* cubic BZO in Pm-3m, cubic, uniaxially strained by +1.6% along [111]: DFT (LDA) (remark: without LO-TO splitting) highest Γ-point phonon frequency 521 cm⁻¹; vs observed: unstrained BaZrO3 (cubic perovskite, Pm-3m): highest zone-centre phonon 520 cm⁻¹ (ceramic, IR spectroscopy)
* monoclinic SnGeSiN4 in P2_1/m, monoclinic, (001) biaxial strain, ε = -3%: HSE06@PBE computed band gap 3.33 eV